Computed values

| compound | symmetry | system | functional | volume [Å³/atom] | expt. |
|---|---|---|---|---|---|
| YSH | P-6m2 | - | DFT-r2SCAN | 15.2 | - |
| Cs4K2SbP | P-6m2 | - | N12 | 46.4 | - |
| SnSeTe | C2/m | - | DFT-PBEsol | 27.4 | - |
| In2Al4P3Sb3 | P3m1 | -2% biaxial strain in the (0001) plane | DFT-r2SCAN | 25.7 | - |
| ordered Hf0.5Zr0.5O2 | I41/amd | - | MACE-MPA-0+D3(BJ) (machine-learned potential) | 11.0 | - |
| ZrV2SiC4 | P3m1 | - | DFT-r2SCAN | 12.2 | - |
| titanium disulfide (TiS2) | R-3m | at 3 GPa | rev-vdW-DF2 | 19.0 | TiS2 (C2/m) at ambient pressure: volume 39.12 Å³/atom (diffraction) |
| BaCa2CuSnSiO8 | P3 | - | DFT-PBEsol | 13.3 | - |